Crystal, Symmetry, System, Method, Remark, Result, expt.
Sn2GeSiO8, C2/m, -, rigid-ion Morse (force field), -, Voigt–Reuss–Hill shear modulus 130.0 GPa; VRH Young's modulus 333.0 GPa; Poisson's ratio ν_H in the Hill approximation 0.281; polycrystalline longitudinal sound velocity 8.276 km s⁻¹; transverse wave speed c_T in a polycrystalline solid 4.569 km s⁻¹; Debye temperature (elastic) 695.3 K, -
Pb7Sn, "P3m1, No. 156", -, PBE, -, calculated energy gap 0.00 eV, -
TiO2-II, "Pbcn, No. 60", -, HSE06, -, calculated energy gap 4.10 eV, "TiO2 (Pbcn): optical gap 3.18 eV (nanostructure, roughly, taken as an indirect gap, at an unstated temperature, by EELS and diffuse reflectance, on a nanocrystalline powder)"
TiSiN, "I4_1md, No. 109", "+1.6% biaxial strain in the (001) plane, other dimensions held", MACE-MPA-0 (machine-learned potential), -, strain energy per atom 5.795 meV atom⁻¹; mean biaxial stress (tension positive) 4.870 GPa, -
KI, "Pm-3m, No. 221", -, HSE06@PBE, -, calculated energy gap 4.11 eV, "KI (rocksalt, Fm-3m): band gap 6.0 eV"
CsCoF3, "C2, No. 5", -, PBE+U, -, E_f -2.64 eV atom⁻¹, -
Ni2GaBi, "Pmn2_1, No. 31", +1.6% biaxial strain in the (001) plane, PBE, -, calculated energy gap 0.00 eV, -
ZrO2, P42/nmc, +0.5% uniaxial strain along [001], PBE, -, lattice constant a 3.609 Å; lattice parameter c 5.293 Å; calculated density 5.936 g/cm^3; mean NN distance 2.070 Å; shortest center-to-vertex distance in the O coordination polyhedron 2.070 Å; maximum distance from O to its first-shell neighbors 2.070 Å, "unstrained ZrO2 (tetragonal, P42/nmc): a = 5.11 Å (face-centred fluorite-type cell), density 6.1 g/cm³ (high-temperature form)"
CdZnS2, P-4m2, "+1% biaxial strain in the (110) plane, other dimensions held", GW (G0W0 from PBE), -, calculated lowest direct bandgap 2.095 eV, -
TiW, "Cmmm, No. 65", -0.8% biaxial strain in the (010) plane, MACE-MPA-0 (machine-learned potential), -, lowest zone-centre optic mode frequency (negative when imaginary) 141.3 1/cm, -
CsLuS2O8, "C2/m, No. 12", +1.5% biaxial strain in the (100) plane, PBE+D3, -, calculated lowest direct bandgap 5.561 eV, -
InGa3Al2Sb6, "Cm, No. 8", -, PET-MAD-S 1.6 (machine-learned potential), without LO-TO splitting, maximum zone-center phonon frequency (no LO-TO splitting) 316 1/cm, -
4H-SiC, "P6_3mc, No. 186", started as P63mc, HSEsol, -, calculated lowest direct bandgap 4.317 eV, "SiC (3C, F-43m): smallest direct gap 6.0 eV (298 K)"
HgZn2SSe2, Imm2, -, MACE-MPA-0 (machine-learned potential), -, Voigt–Reuss–Hill shear modulus 20.85 GPa; VRH Young's modulus 55.38 GPa, -
HfNi6Ge4Si2, P6/mmm, -, PBE, -, lattice constant a 5.048 Å; lattice parameter c 7.722 Å, -
cubic perovskite PbSnO3, -, at 5 GPa, PBE, -, mean atomic volume 13.8 A^3/atom, PbSnO3 (Fd-3m) at ambient pressure: volume 15.39 Å³/atom (diffraction)
TaNbSe5, "Cm, No. 8", -, HSE06@PBE, -, calculated energy gap 0.99 eV, -
WNb2C3, "P-3m1, No. 164", +2% biaxial strain in the (0001) plane, r2SCAN, -, D(E) averaged from about 0.2 eV below to about 0.2 eV above E_F 0.402 states/eV per atom, -
Zr3SiO8, "P4/mmm, No. 123", at 4.5 GPa, B3LYP+D3(BJ), -, calculated lowest direct bandgap 2.792 eV, -
SiGe2C, "P3m1, No. 156", -, r2SCAN+rVV10, -, calculated density 4.732 g/cm^3; mean NN distance 2.047 Å; lattice constant a 3.086 Å; lattice parameter c 7.885 Å; mean first-shell distance ⟨R⟩ for the Si site 1.843 Å, -
In3P2As, "Imm2, No. 44", -, r2SCAN, -, harmonic mean of the directional hole effective masses 0.126 m0, -
Mn2InB2, "Cmmm, No. 65", -, PET-OMat-S (machine-learned potential), -, lowest zone-centre optic mode frequency (negative when imaginary) 94.25 1/cm, -
GaAlN2, "P3m1, No. 156", +2% biaxial strain in the (0001) plane, PBE, -, lowest zone-centre optic mode frequency (negative when imaginary) 118.1 1/cm; average ε_∞ 5.311; long-wavelength refractive index n_∞ averaged over polarisation directions 2.304; n_e − n_o 0.013, "Al0.5Ga0.5N (alloy, P63mc): electronic permittivity 4.4 (film, in the basal plane, infrared ellipsometry)"
TaNb3P4, "Cc, No. 9", Cc order with 38% unlike pairs, r2SCAN, -, mean atomic volume 15.9 A^3/atom, -